First-principles data

Calculations on Ni5Al6 (space group P-3m1) with r2SCAN yield a volume per atom of 12.6 Å³/atom.
Calculations on monoclinic ZnSb4O9 (space group P2/c) with Boltzmann equation in r²SCAN yield a wave-like tunneling fraction of the lattice thermal conductivity at 300 K from the Boltzmann transport equation with r2SCAN of 12.33 %, a maximum-to-minimum directional phonon thermal conductivity ratio at 300 K from the r²SCAN functional of 1.67, a r2SCAN phonon thermal conductivity κph in the direction of poorest heat conduction at 300 K of 2.69 W/(m K), a mean relative phonon linewidth at 300 K (r2SCAN) of 2.6 % and an orientation-averaged phonon thermal conductivity at 300 K from r²SCAN Boltzmann transport calculations of 3.49 W/(m K).
Calculations on monoclinic PbCu2O2 (space group C2/c) with phonons at Γ and the response to a field (r²SCAN+U) yield a total (electronic + ionic) dielectric constant passed to AMSET of 13.9 and an effective polar phonon energy of 28 meV.
With Boltzmann equation in r²SCAN+U, we obtain for triclinic SrMgNi(PO4)2 (space group P-1) a wave-like tunneling fraction of the lattice thermal conductivity at 300 K from the Boltzmann transport equation with r2SCAN+U of 15.09 % and an average frequency-normalised phonon broadening at 300 K from r2SCAN+U Boltzmann transport calculations of 2.76 %.
With r²SCAN+rVV10, we obtain for monoclinic CdTeI (space group C2/m) an E_f of -0.50 eV/atom.
With r²SCAN+rVV10, we obtain for tetragonal Pd8Te (space group I4/mmm) a ρ of 11.77 g/cc, an energy relative to competing phases of 8 meV per atom, an E_coh of 4.37 eV/atom and a N(EF) of 0.99 per eV per atom.
Calculations on rhombohedral Sc3SbTe2 (space group R-3m) with r²SCAN+rVV10, from the optical spectrum yield a plasma frequency of the Drude term of 3.23 eV.
With r2SCAN, we obtain for the orthorhombic MgSn2O5 (110) surface (space group Cmcm) an ionization energy of 7.03 eV.
With r²SCAN+rVV10, we obtain for triclinic ordered GeSe0.875S0.125 (space group P-1) a min ω_opt(Γ) of 35 cm⁻¹, a highest phonon frequency at Γ with the non-analytical term correction of 291 cm⁻¹ and a mean polar phonon frequency of 160 cm⁻¹.
Calculations on orthorhombic Y3Ge3Si2 (space group Fdd2) with r2SCAN yield a hyperbolic bandwidth of 0.00 eV, a C* of 3, a lightness L* of 77, a CIE a* of 0.00, a b* of 3 and a minimum ħω_p over polarizations of 2.12 eV.
With r2SCAN, we obtain for the orthorhombic Sr3As4 (010) surface (space group Fdd2) a surface energy per unit area of 0.55 J/m^2.
With r2SCAN, we obtain for CdSc2O2 (space group I4/mmm) a G-modulus of 45 GPa and a Young's modulus of 116 GPa.
With r²SCAN+rVV10, we obtain for Hf2Te3S3 (space group Pm) a G-modulus of 19 GPa and a Young's modulus of 48 GPa.
Calculations on orthorhombic gallium dibromide (space group Pnna) with a calculation of effective masses (r²SCAN on HSE06's structure, without spin-orbit coupling) yield an energy separation between the CBM and the opposite-spin conduction band edge of 0.00 eV, an energy of the next band above the CBM at the same k-point, relative to the CBM of 0.07 eV, a minimum splitting between the top two valence bands near the VBM of 0.00 eV, an effective hole mass mh* along the direction of smallest mass of 8.79 mₑ, a hole effective mass in the heaviest direction of 11.52 mₑ and a magnitude of the exchange splitting of the valence band edge of 0.00 eV.
Calculations on rhombohedral CdInSbTe (space group R3m) with evGW0 yield a calculated bandgap energy of 0.85 eV.
Calculations on rhombohedral Bi3AsTe6 (space group R3m) with r²SCAN+rVV10 yield an E_f of -0.18 eV/atom.
Calculations on monoclinic Na2ZnGeO4 (space group Pc) with Boltzmann equation in r²SCAN yield a wave-like tunneling fraction of the lattice thermal conductivity at 300 K from the Boltzmann transport equation with r2SCAN of 5.67 %, a maximum-to-minimum directional phonon thermal conductivity ratio at 300 K from the r²SCAN functional of 1.48, a r2SCAN phonon thermal conductivity κph in the direction of poorest heat conduction at 300 K of 5.14 W/(m K), a mean relative phonon linewidth at 300 K (r2SCAN) of 2.3 % and an orientation-averaged phonon thermal conductivity at 300 K from r²SCAN Boltzmann transport calculations of 6.38 W/(m K).
With r²SCAN+rVV10, we obtain for hexagonal Sr3(BO3)As (space group P6_3/mmc) an E_f of -2.64 eV/atom.
With r2SCAN, we obtain for orthorhombic LuZrGe4 (space group Amm2) a ρ of 8.08 g/cc, an energy relative to competing phases of -7 meV per atom, an E_coh of 4.87 eV/atom and a N(EF) of 0.27 per eV per atom.
Calculations on orthorhombic MgSc2O4 (space group Imma) with a fit to the RPA's screening (on r²SCAN's bands) yield a range-separation parameter of 1.42 Å⁻¹.
Calculations on the (10-14) surface of MgHfN2 (space group R-3m) with r2SCAN yield an ionization energy of 4.21 eV.
Calculations on the tetragonal Li2ZnSiS4 (213) surface (space group I-4) with r²SCAN+rVV10 yield a surface energy per unit area of 0.74 J/m^2.
Calculations on rock salt lead selenide with r²SCAN+rVV10 yield a volume per atom of 28.9 Å³/atom. As measured, PbSe (Fm-3m) has a volume of 28.45 Å³/atom (120 K, diffraction).
Calculations on cubic ThPtSn (space group F-43m) with r²SCAN+rVV10 yield a B0 of 121 GPa.